Q: What does DFT-r2SCAN give for CaMgPt6O8 (space group Pm-3) (remark: doubtful: it includes the strain energy of another functional's geometry)?
A: The formation energy is -1.12 eV/atom.

As measured, unstrained Si2N2O (Cmc21) has a volume of 11.70 Å³/atom (diffraction).
Q: What does PET-OMat-S+D3(BJ) (machine-learned potential) give for sinoite (Si2N2O) (-1.5% biaxial strain in the (010) plane)?
A: The volume is 11.6 Å³/atom.